According to SevenNet-0 (machine-learned potential), CuScO2 (space group P-6m2) has an average volume per atom of 12.7 Å³/atom. As measured, CuScO2 (P63/mmc) has a volume of 12.77 Å³/atom (50 K, diffraction).

According to GFN1-xTB (tight binding), NbSSe (space group P63mc) has an average volume per atom of 16.7 Å³/atom.

According to r2SCAN, hexagonal cobalt(II) telluride (space group P63/mmc) has an average volume per atom of 17.2 Å³/atom.

At the PBEsol level, rhombohedral Sn3TiS8 (space group R-3m) shows an average volume per atom of 22.2 Å³/atom.

According to PBE, Hf3SnO8 (space group P-4m2) (at 12 GPa) has an average volume per atom of 10.8 Å³/atom.

At the PBEsol level, monoclinic ordered Cd0.6Zn0.4S0.6Se0.4 (space group Cm) (+1.5% [001] uniaxial strain) shows an average volume per atom of 23.8 Å³/atom.

According to MACE-MPA-0 (machine-learned potential), orthorhombic ordered Sn0.5Ge0.25Si0.25O2 (space group Cmmm) (biaxial ε∥ = -1.5%, (010) plane) has an average volume per atom of 10.4 Å³/atom.

At the PBEsol level, orthorhombic In6PNAs4 (space group Pmm2) (biaxial ε∥ = +2.4%, (001) plane) shows an average volume per atom of 25.6 Å³/atom.

According to PBE, cubic WLiO3 (space group Pm-3m) has an average volume per atom of 11.6 Å³/atom.

At the CHGNet 0.3.0+D3(BJ) (machine-learned potential) level, orthorhombic AuHO (space group Aem2) shows an average volume per atom of 12.3 Å³/atom.

At the PBEsol level, tetragonal TaTiO4 (space group P-4m2) (at p = 2.5 GPa) shows an average volume per atom of 9.9 Å³/atom.

At the PBEsol level, LaCuSTe (space group P21/c) shows an average volume per atom of 22.6 Å³/atom. Experimentally, it has a volume of 23.46 Å³/atom (153 K, diffraction).

According to CHGNet 0.3.0 (machine-learned potential), tetragonal Hg2Ca3 (space group P4/mbm) (biaxial ε∥ = +1.5%, (110) plane) has an average volume per atom of 31.3 Å³/atom.

According to PBE, monoclinic NiPd2PtGe4 (space group Pm) has an average volume per atom of 16.0 Å³/atom.

According to PBE, Hg3Zn5O8 (space group Pm) has an average volume per atom of 14.3 Å³/atom.

According to PBEsol, Heusler Ni2FeSi (space group Fm-3m) has an average volume per atom of 10.9 Å³/atom.

According to PBE+D3(BJ), InGaTe2 (space group R3m) has an average volume per atom of 32.5 Å³/atom.

According to PBEsol, CsCl-type CdCa has an average volume per atom of 26.8 Å³/atom.

According to MACE-MPA-0 (machine-learned potential), trigonal Al2InSb3 (space group P3m1) has an average volume per atom of 31.8 Å³/atom.

At the PBEsol level, tetragonal ordered W0.75Mo0.25O3 (space group P4) shows an average volume per atom of 13.5 Å³/atom.

According to PBEsol, trigonal ordered Ge0.5Si0.5O2 (space group P321) (biaxial ε∥ = -2%, (0001) plane) has an average volume per atom of 16.2 Å³/atom.

At the LDA level, orthorhombic ordered InTe0.5S0.5 (space group Amm2) shows an average volume per atom of 26.6 Å³/atom.

At the LDA level, Ag2NiSn (space group Fm-3m) (at 12 GPa) shows an average volume per atom of 14.8 Å³/atom.

According to PBE+D3(BJ), trigonal ordered TiS0.5Se0.5Te (space group P3m1) has an average volume per atom of 22.4 Å³/atom.